Simulation summary

HfVSe4 [P2/m] was studied in r2SCAN+D3(BJ), where its magnetic moment equals 0.19 μB per atom.
Within r²SCAN, Al2PAs [P-4m2] (-2% biaxial strain in the (110) plane) is found to have a strain normal to the (110) plane of 1.885 %.
YNi2Zn4 [I4/mmm] was studied in WC, where its density of states within about 0.2 eV of the Fermi level equals 0.489 states/eV per atom.
WMo2STe3Se2 [Cm] (+3% biaxial strain parallel to (001)) was studied in HSE06, where its calculated band gap equals 0.87 eV.
B4P3N [Imm2] (+3% biaxial strain parallel to (010)) was studied in LDA, where its energy relative to the unstrained cell equals 44.56 meV/atom and its mean in-plane stress, positive in tension equals 15.94 GPa.
Within r2SCAN+D4, SeOF2 [Pca21] (under 2 GPa pressure) is found to have a calculated band gap of 4.28 eV.
BaCaSnBi [Pmmm] was studied in HSE06, where its lowest optical phonon at the zone centre (negative if imaginary) equals 44.43 cm⁻¹.
ordered Mg0.5Cd0.5S [P3m1] was studied in PBEsol, where its energy relative to the P-4m2 structure equals -1.32 meV/atom.
CsRb2InBr4 [P2/m] (uniaxial strain ε = +2.4% along [010]) was studied in DD-r2SCANH, where its calculated band gap equals 5.36 eV.
Within r2SCAN+rVV10, MgZrMn4 [F-43m] is found to have a density of states within about 0.2 eV of the Fermi level of 1.093 states/eV per atom.
scheelite SrWO4 [I41/a] was studied in r²SCAN, where its mean distance to the nearest neighbour equals 1.927 Å, its lattice constant a equals 5.446 Å, its lattice constant c equals 11.94 Å and its mean distance from Sr to its 8 nearest neighbours equals 2.599 Å. When it is measured, a = 5.414, c = 11.93 Å (powder, X-ray diffraction).
TiSiTaC3 [Imm2] was studied in mBEEF, where its density of states within about 0.2 eV of the Fermi level equals 0.246 states/eV per atom.
TaIrGe [F-43m] was studied in HSE06, where its volume equals 17.7 Å³ per atom.
Within HSE06, W3Al [Pm-3n] is found to have a density of states within about 0.2 eV of the Fermi level of 0.302 states/eV per atom.
TiAg2 [P4/nmm] was studied in PBEsol, where its calculated band gap equals 0.00 eV.
InGaBP3 [P3m1] (uniaxial strain ε = -2% along [0001]) was studied in PET-OMat-S+D3(BJ) (machine-learned potential), where its mean lattice thermal conductivity at 300 K equals 7.651 W/(m K), its lattice thermal conductivity across the c axis at 300 K equals 8.177 W/(m K), its lattice thermal conductivity along the c axis at 300 K equals 6.599 W/(m K) and its mean lattice thermal conductivity at 300 K with a single isotope of each element equals 7.713 W/(m K).
Within PBEsol, Na2KPS4 [I-42m] (keeping the Na2TlPS4 lattice) is found to have a lowest optical phonon at the zone centre (negative if imaginary) of 64.51 cm⁻¹, a mean electronic relative permittivity of 3.752, a long-wavelength refractive index (mean over directions) of 1.937 and a birefringence (extraordinary less ordinary index) of -0.003.
Cd2HgZnTe4 [R3m] was studied in Stillinger-Weber (force field), where its elastic constant C44 equals 15.73 GPa, its Poisson's ratio (Hill average) equals 0.321, its longitudinal speed of sound in a polycrystal equals 3.311 km/s, its transverse speed of sound in a polycrystal equals 1.699 km/s and its elastic Debye temperature equals 177.8 K.
Within HSE06+D3(BJ), ZrTi2Se6 [P-3m1] (uniaxial strain ε = -2.4% along [1-100]) is found to have a density of states within about 0.2 eV of the Fermi level of 0.095 states/eV per atom, an energy relative to the unstrained cell of 4.622 meV/atom and a uniaxial stress, positive in tension of -2.835 GPa.
Mg2Ga [P4/nmm] was studied in PBEsol, where its volume equals 20.5 Å³ per atom. Measurements on Mg2Ga (P-62c) find a volume of 20.15 Å³/atom (diffraction).
GaAlNP [P3m1] (-2.25% uniaxial strain along [11-20]) was studied in SevenNet-l3i5 (machine-learned potential) (remark: without LO-TO splitting), where its highest zone-center phonon equals 656 cm⁻¹.
Within PET-OMat-S (machine-learned potential), Pt2NiCuAl2 [R3m] (under +6.75% shear between [1-100] and [11-20]) (remark: without LO-TO splitting) is found to have a highest zone-center phonon of 318 cm⁻¹.
Within MACE-MPA-0 (machine-learned potential), TiZrV2Si2 [I4mm] is found to have an elastic constant C44 of 88.64 GPa and a Poisson's ratio (Hill average) of 0.265.
VSn2S3Se3 [R3] (+1.2% biaxial strain parallel to (0001)) was studied in rVV10, where its density of states within about 0.2 eV of the Fermi level equals 0.312 states/eV per atom, its energy relative to the unstrained cell equals 2.335 meV/atom and its mean in-plane stress, positive in tension equals 1.310 GPa.
Zr3TaCN3 [Amm2] was studied in PBEsol, where its elastic Debye temperature equals 638.2 K.
Within HISS, Al3BP4 [R3m] is found to have a calculated smallest direct gap of 2.421 eV.
wurtz-kesterite Cu2ZnSiS4 (+1.2% biaxial strain parallel to (100)) was studied in PBEsol, where its volume equals 17.8 Å³ per atom. When unstrained Cu2ZnSiS4 (Pmn21) is measured, the volume is 18.26 Å³/atom (296 K, diffraction).
Within PBEsol, Y3PdAl3Ge2 [P-62m] is found to have a bulk modulus of 96 GPa.
Sr2AgSi [Amm2] was studied in HSE06 (remark: doubtful: it includes the strain energy of another functional's geometry), where its formation energy equals -0.28 eV per atom.
Within N12, ordered Cd0.25Hg0.75Te [P-4m2] (remark: without LO-TO splitting) is found to have a highest zone-center phonon of 142 cm⁻¹.
Within PET-OMat-S (machine-learned potential), In4GaBAs6 [C222] is found to have a shear modulus (Hill average) of 30.25 GPa, a Young's modulus (Hill average) of 76.81 GPa, a Poisson's ratio (Hill average) of 0.270, a Vickers hardness (empirical estimate) of 4.567 GPa, a longitudinal speed of sound in a polycrystal of 4.229 km/s and a transverse speed of sound in a polycrystal of 2.375 km/s.
LiCd2InTe2Se2 [Fmm2] was studied in PBEsol (remark: doubtful), where its static dielectric constant equals 10.7.